Computed values

Sn₂MoTiS₈ (space group P2/m, monoclinic); r²SCAN+D3(BJ); cell volume per atom 21.0 Å³ per atom
VCrPt6 (space group P4/mmm), -1.5% biaxial strain in the (001) plane; MACE-MPA-0 (machine-learned potential); cell volume per atom 14.9 Å³ per atom
tantalum dioxide (TaO₂) (space group I4₁/a, tetragonal), +1.5% [110]/[001] shear strain; HSEsol (remark: doubtful: the k-points may have missed a band edge, or a crossing of bands); calculated band gap 1.27 eV [measured: TaO2 (P42/mnm): band gap = 0.3 eV (film, spectroscopic ellipsometry)]
Hf2ZnAl (space group P4/mmm); PBEsol; wavenumber of the lowest-lying optical phonon at the Brillouin zone centre (negative if imaginary) 91.41 cm⁻¹
Sn₃AuSr (space group I4mm, tetragonal); PET-OMat-S (machine-learned potential); bulk modulus 51 GPa
Al₅InAs₅Sb (space group Cm, monoclinic), uniaxial [010] strain of +1.6%, laterally clamped; HSE06; calculated band gap 1.70 eV
MnMgSi (space group P4/nmm, tetragonal); HSE06; net spin moment 1.08 Bohr magnetons per atom
RuPrNaH₆ (space group F-43m, cubic); PBEsol; cell volume per atom 9.9 Å³ per atom
KTaO3 (space group Pm-3m), started as P4mm; optB88-vdW; total-energy difference E − E_Pm-3m -0.08 meV per atom; isotropic Poisson ratio (VRH) 0.230; longitudinal wave speed c_L in a polycrystal 7.304 km/s; aggregate shear-wave velocity V_S 4.327 km/s; elastic-constant Debye temperature T_D 607.7 K [measured: Poisson's ratio = 0.27, Debye temperature = 311 K (single crystal)]
epsilon-tricobalt nitride, (11-20) biaxial strain, ε = -1%; vdW-DF2; density of states within about 0.2 eV of the Fermi energy 1.302 states/eV per atom; spin polarization around the Fermi energy -34.74 %; maximum site-projected spin moment 0.686 μ_B
Na2HgMnCl6 (space group R3), spins alternating (10-10) planes; PBEsol; calculated band gap 0.86 eV
Ni₃Pt₂Mn (space group Pmmm, orthorhombic); PBEsol; density of states within about 0.2 eV of the Fermi energy 1.547 states/eV per atom; spin polarization around the Fermi energy 2.84 %; maximum site-projected spin moment 3.083 μ_B